Simulation summary

When CaAl2O4 in P21/m is calculated with PET-OMat-S (machine-learned potential), the atomic volume is 10.7 Å³/atom. As measured, CaAl2O4 (P21/c) has a volume of 12.76 Å³/atom (diffraction).